Computed values

ordered LiTa0.5Nb0.5O3 [I4mm, tetragonal] by PBEsol -> volume 12.3 Å³/atom
WTiC2 [R-3m, rhombohedral], (11-20) surface plane, d_slab = 6.1 Å by PBEsol -> work function 4.28 eV
trigonal tellurium [P3_221, trigonal], (0001) surface plane, d_slab = 15.9 Å by PBE -> work function 4.66 eV [experiment: Te (P3121): work function = 4.95 eV]
KScBr4 [Cmmm, orthorhombic], (010) surface plane, d_slab = 5.3 Å by HSE06 -> calculated band gap 4.05 eV
Zn2C [P4_2/mnm, tetragonal] by PET-MAD-S 1.6 (machine-learned potential) -> bulk modulus 132 GPa
alpha-CsCl [Pm-3m] by LDA -> highest zone-centre vibration of the computed cell 131.4 cm⁻¹
Ti2NF2Br [Pmmm, orthorhombic] by PBE -> density of states within about 0.4 eV of the Fermi level 0.389 states/eV per atom
W2MoSi6 [C2/m], (100) surface, 11.7 Å film by PBEsol -> work function 4.46 eV